| Formula | Symmetry | System | measured | Method | Volume per atom [Å³ per atom] |
|---|---|---|---|---|---|
| α-Sn | - | -2% strain applied along the [110] axis | unstrained Sn (Fd-3m): volume 34.19 Å³/atom (diffraction) | DFT-r2SCAN | 35.1 |
| SrAuGe | P-6m2 | - | - | PET-OMat-S (machine-learned potential) | 25.9 |